YMn2Ga2C in P4/mmm, [100] axis strained uniaxially by -2% by MACE-MPA-0 (machine-learned potential) → lowest optical-branch frequency at the BZ center (negative for an imaginary mode) -53.60 cm-1
PtNiSi2 in P4mm by SevenNet-l3i5 (machine-learned potential) (remark: doubtful: it relaxed to a cell whose proportions differ from the given one's by over 8%) → cell volume per atom 13 A^3/atom
Hf3Te in Pm-3m by PBEsol → E_f -0.2 eV per atom
IrSbP in P2_1/c, under biaxial strain of +3% in the (001) plane by PBEsol → lowest optical-branch frequency at the BZ center (negative for an imaginary mode) 94.34 cm-1
CoNi3Cu2Sn2 in Fmmm, at 6 gigapascals by PBEsol (remark: without LO-TO splitting) → highest phonon wavenumber at q = 0 (without LO–TO splitting) 290 cm-1
Sr2CN2F2 in P-3m1 by PBEsol → modulus of rigidity (Hill average) 17.14 GPa, Hill-averaged Young's modulus 47.36 GPa, elastic stiffness constant C11 97.99 GPa, elastic stiffness constant C12 42.56 GPa, elastic stiffness constant C13 50.29 GPa
ordered Si0.5Ge0.125Sn0.375 in Pmm2, at 1 gigapascals by PBEsol → cell volume per atom 25 A^3/atom
C49 HfSi2 in Cmcm by SG4 → cell volume per atom 16 A^3/atom; vs experiment: volume = 16.23 Å³/atom (diffraction)
Sr3FeCu2O6 in C2/m by LDA+SOC → density of states N(E) averaged over approximately E_F ± 0.4 eV 0.231 states/eV per atom, largest single-site spin moment (m_max) 2.553 μB, largest absolute orbital contribution to an atom's magnetic moment 0.071 μB
MgPb3SnSe5 in R3m by PET-OMAD-S (machine-learned potential) → modulus of rigidity (Hill average) 24.76 GPa, Hill-averaged Young's modulus 63.92 GPa, elastic stiffness constant C11 78.79 GPa, elastic stiffness constant C12 31.12 GPa, elastic stiffness constant C13 40.96 GPa, elastic stiffness constant C33 75.34 GPa
YRu2GeSi in I4mm, under biaxial strain of +3% in the (001) plane by HSE12+SOC (remark: doubtful: the average over energy may be far from the value at the Fermi level itself, and can even change the other way) → density of states N(E) averaged over approximately E_F ± 0.2 eV 0.334 states/eV per atom
SrIrGe2 in R-3m by r2SCAN → E_f -0.6 eV per atom
Y3InCu4O8 in R-3m by HSE06 → calculated bandgap energy 3.1 eV
VSe2 in P63mc by PBEsol → net magnetic moment μ 0.3 Bohr magnetons per atom
CuAsS in P-3m1 by RPA@r2SCAN → E_f -0.2 eV per atom; vs experiment: CuAsS (Pnma): formation enthalpy = -64.3 kJ/mol (at 298 K, by electromotive force measurements)
Ba2FeAuN in P4/mmm by SevenNet-0 (machine-learned potential) → E_f -0.5 eV per atom